1. α″-Fe<sub>8</sub>N: r²SCAN volume 11.2 Å³/atom
2. Ag1 Rh1 S2 (R-3m, No. 166): r²SCAN density 5.90 g/cm³, energy above competing phases -27 meV/atom, cohesive energy 4.02 eV/atom
3. B4 Sc1 Ti1 (P6/mmm, No. 191): r²SCAN formation energy -1.01 eV/atom
4. ordered Na<sub>0.2</sub>Li<sub>0.8</sub> (R-3m, No. 166): isotropic Eliashberg theory in PBEsol superconducting temperature by isotropic Eliashberg theory 0.0 K
5. Ca2PtCuP2 (P-6m2): r2SCAN+rVV10 density 5.83 g/cm³, energy above competing phases 20 meV/atom, cohesive energy 4.74 eV/atom, states at Fermi level 0.24 per eV per atom
6. Ca3 Ga3 Ge2 Ni1 (P-62m, No. 189): PBE formation energy -0.52 eV/atom
7. La1 Sb2 Sn1 (C222<sub>1</sub>, No. 20): r2SCAN+rVV10 theoretical band gap 0.00 eV
8. La1 O1 P1 Zn1 (P3m1, No. 156): r²SCAN density 5.67 g/cm³, energy above competing phases 86 meV/atom, cohesive energy 4.91 eV/atom
9. Cs<sub>2</sub>SnI<sub>6</sub> double perovskite: r2SCAN+rVV10 density-of-states mass of the electrons 0.21 mₑ, electron mass in the lightest direction 0.23 mₑ, electron mass in the heaviest direction 0.23 mₑ, electrons' distance to the next band at their edge 4.17 eV, density-of-states mass of the holes 4.44 mₑ, hole mass in the lightest direction 1.16 mₑ
10. Ca1 Rh2 Si2 (I4/mmm, No. 139): r²SCAN phonon-limited resistivity at 300 K along the best direction in r2SCAN 8.04 μΩ cm, ratio of the highest to the lowest resistivity by direction in r2SCAN 1.63, phonon-limited resistivity at 77 K by Ziman's formula in r2SCAN 1.09 μΩ cm, rise of the phonon-limited resistivity with temperature at 300 K in r2SCAN 0.40 % per K, Drude lifetime of the electrons at 300 K in r2SCAN 21.4 fs, plasma energy in r2SCAN 4.59 eV
11. N2 P1 Rb1 (Fd-3m, No. 227): r²SCAN formation energy -0.64 eV/atom
12. LiH (P42/mnm), temperature: 600, bands: hse06, doping: 20: r2SCAN's bands fitted to HSE06's (with spin-orbit coupling) band gap of the bands used, in HSE06 with spin-orbit coupling, negative for an overlap 4.06 eV
13. Zn3Al2Sb2Te3 (P1): r2SCAN+rVV10 density 5.08 g/cm³, energy above competing phases 46 meV/atom, cohesive energy 2.93 eV/atom
14. In1 Na2 O6 Re1 (P2<sub>1</sub>/c, No. 14): r²SCAN formation energy -1.87 eV/atom
15. Ba2 Ir1 N2 Pt1 (P4/mmm, No. 123): r²SCAN resistivity at 300 K of a square wire 8 nm wide in r2SCAN 2.3 μΩ cm
16. Cl2 Pb1 (P4/nmm, No. 129), nonmagnetic calculation: r2SCAN+rVV10 volume 25.8 Å³/atom [experiment: Cl2 Pb1 (Pnma): volume 25.91 Å³/atom (diffraction)]